Computed values

compound; space group; case; measured; method; remark; result
SnGeO₄; P4̄2₁m; shear strain of +3% between the [001] and [110] directions; -; PBEsol; -; electron effective mass m* 0.19 mₑ
hafnium oxide HfO₂; Pca2₁; uniaxial ε_[100] = +2%, ε_⊥ = 0; -; PBEsol; -; "directionally averaged hole effective mass (harmonic mean) 2.005 mₑ; E(ε) − E(0) 4.918 meV per atom; uniaxial tensile stress (negative in compression) 7.421 GPa"
rutile SnO₂; P4₂/mnm; ε_[001] = -1.5%, uniaxial; -; rigid-ion Morse (force field); -; lowest zone-center optical phonon frequency (negative if imaginary) 170.4 cm-1
NiCu₃Al₄ intermetallic; Pmmm; ε_[100] = +3.6%, uniaxial; -; PBEsol; -; uniaxial tensile stress (negative in compression) 1.043 GPa
rock-salt TaC; -; under biaxial strain of -2.4% in the (001) plane; -; PBEsol; -; "density of electronic states g(E) within roughly 0.2 eV on either side of the Fermi level 0.300 states/eV per atom; Fermi velocity averaged over the Fermi surface 9.882 10⁵ m/s; avg. in-plane stress (+ = tension) -23.66 GPa"
CuSnSi₂O₆; C2/c; -; -; SevenNet-0 (machine-learned potential); -; lowest zone-center optical phonon frequency (negative if imaginary) 41.29 cm-1
CoCuAl intermetallic; F4̄3m; -; -; PET-OMat-S (machine-learned potential); -; average volume per atom 14.1 Å^3/atom
NbHfCN; R3m; uniaxial ε_[11̄00] = +3%, ε_⊥ = 0; -; TPSS; -; "density of electronic states g(E) within roughly 0.2 eV on either side of the Fermi level 0.347 states/eV per atom; Fermi velocity averaged over the Fermi surface 6.434 10⁵ m/s"
BaCuGaP2; I-4m2; -1% uniaxial strain along [100]; -; PBE; doubtful; density of electronic states g(E) within roughly 0.2 eV on either side of the Fermi level 0.099 states/eV per atom
calcium tungsten oxide Ca₃WO₆; R3̄; at 4 GPa; Ca3WO6 (P21/c) at ambient pressure: volume 12.91 Å³/atom (diffraction); SevenNet-l3i5 (machine-learned potential); -; average volume per atom 13.9 Å^3/atom
Ti₂MnAs₂O₁₀; P2₁/c; -; -; PBE+U; -; ΔE_f -2.48 eV per atom
Hf₂WSiO₈; P3m1; -; -; optB88-vdW; -; density of electronic states g(E) within roughly 0.4 eV on either side of the Fermi level 0.364 states/eV per atom
fluorite-type CuAl₂; -; -; CuAl2 (I4/mcm): volume 14.96 Å³/atom (diffraction); LDA; -; average volume per atom 15.4 Å^3/atom
In₂PI; P3m1; at 3 GPa; -; PBE+D3(BJ); -; "a-axis length 4.006 Å; cell length c 22.62 Å; density 6.141 g/cm³; average nearest-neighbor distance 2.827 Å; d_min(In–first shell) 2.462 Å; d_max from In to its first coordination shell 3.154 Å"
BaLiB₃S₆; Cc; -; -; LDA; -; calculated electronic band gap 2.67 eV
B2 GaCo; Pm3̄m; -; -; r²SCAN; -; Fermi velocity averaged over the Fermi surface 2.648 10⁵ m/s
Cu₃SSe₂; Cmcm; -; -; PBE; without LO-TO splitting; highest Γ-point phonon frequency 289 cm-1
MoBaP₂O₈; C2/m; under biaxial strain of +0.8% in the (001) plane; -; r²SCAN+rVV10; -; magnetization M 0.17 μB/atom
vacancy-ordered double perovskite PtCs₂Cl₆; Fm3̄m; under biaxial strain of -1.5% in the (001) plane; unstrained PtCs2Cl6 (Fm-3m): optical gap 2.16 eV (powder); PBEsol; -; calculated electronic band gap 1.88 eV
SnGeSeTe; Pmn2₁; uniaxial ε_[001] = +2%, ε_⊥ = 0; -; optB88-vdW; -; "E(ε) − E(0) 1.128 meV per atom; uniaxial tensile stress (negative in compression) 0.579 GPa"
wurtzite MgS; P63mc; -; MgS (Fm-3m): bulk modulus 78.9 GPa; PET-OMat-S+D3(BJ) (machine-learned potential); -; bulk modulus K 60 GPa
SnGeSi₈; R3m; -; -; PBE; -; ΔE_f 0.08 eV per atom
Ag₄InBi intermetallic; P6̄m2; -; -; LDA; -; density of electronic states g(E) within roughly 0.2 eV on either side of the Fermi level 0.286 states/eV per atom
tantalum niobium tungsten oxide TaNbW₂O₈; Pm; ε_[001] = +2%, uniaxial; -; r²SCAN; -; "d_max from Nb to its first coordination shell 2.078 Å; mean transverse normal strain -0.818 %"